DFT results

zirconium tetrachloride (space group P2/c); vdW-DF-cx; mean atomic volume: 27.2 Å3/atom; vs experimental value: volume 27.82 Å³/atom (diffraction)
GaAl6As6Sb (space group R3m); PET-OMat-S+D3(BJ) (machine-learned potential); mean atomic volume: 23.6 Å3/atom
rock-salt lithium chloride (space group Fm-3m), (111)-plane biaxial strain: +1%; DFT (LDA); mean atomic volume: 15.5 Å3/atom; vs experimental value: unstrained LiCl (Fm-3m): volume 17.00 Å³/atom (diffraction)
NbMnB4 (space group Pmmm); DFT-PBEsol; mean atomic volume: 8.4 Å3/atom
GaAl4As5 (space group R3m), (11-20)-plane biaxial strain: -1%; DFT-PBEsol; mean atomic volume: 22.6 Å3/atom
NbZr2N3 (space group P-3m1); PET-OMAD-S (machine-learned potential); mean atomic volume: 11.3 Å3/atom
cubic Heusler Mn3Ga; DFT-PBEsol; mean atomic volume: 11.6 Å3/atom
Zn2Hg2S3Se (space group R3m); MACE-MPA-0 (machine-learned potential); mean atomic volume: 24.4 Å3/atom
TaRu2Ag (space group Fm-3m); SevenNet-l3i5 (machine-learned potential); mean atomic volume: 15.9 Å3/atom
rutile-type magnesium fluoride; PBE+D4; mean atomic volume: 11.5 Å3/atom; vs experimental value: volume 10.87 Å³/atom (diffraction)
silver gallium oxide (space group I-42d); PET-OMat-S (machine-learned potential); mean atomic volume: 14.1 Å3/atom; vs experimental value: AgGaO2 (Pna21): volume 13.59 Å³/atom (293 K, diffraction)
NbRh (space group Pmma), uniaxial strain ∥ [010]: +2%; DFT-PBEsol; mean atomic volume: 15.5 Å3/atom; vs experimental value: unstrained NbRh (Pmma): volume 15.25 Å³/atom (diffraction)